First-principles data

## zinc-blende gallium nitride
hybrid DFT (HSE06) results
theoretical smallest direct gap: 3.057 eV
hole mass (harmonic mean over directions): 0.408 m_e
experimental value: band gap 3.23 eV (zincblende, 298 K); GaN (wurtzite, P63mc): hole mass 0.8 m_e (approximate)

## Ag5SbO4Se in P4/nmm
hybrid DFT (HSE06) results
theoretical smallest direct gap: 1.173 eV

## CsLiTeSe in P3m1
hybrid DFT (HSE06) results
theoretical smallest direct gap: 1.090 eV
hole mass (harmonic mean over directions): 1.155 m_e

## wolframite indium tantalate in P2/c, +2% biaxial strain in the (010) plane
WC results
theoretical smallest direct gap: 3.541 eV

## SrPbO3 (strontium plumbate) in Imma
TASK results
theoretical smallest direct gap: 0.818 eV
experimental value: SrPbO3 (Pnma): band gap 1.76 eV (optical)

## YAuOS in Cmme
GW (G0W0 from HSE06) results
theoretical smallest direct gap: 0.836 eV

## K2Cd2STeSe in Cm
TASK results
theoretical smallest direct gap: 2.858 eV

## LaSc3As4Se4 in Pm, +2.25% biaxial strain in the (010) plane
hybrid DFT (HSE06) results
theoretical smallest direct gap: 1.048 eV
energy relative to the unstrained cell: 8.491 meV/atom
mean in-plane stress, positive in tension: 2.854 GPa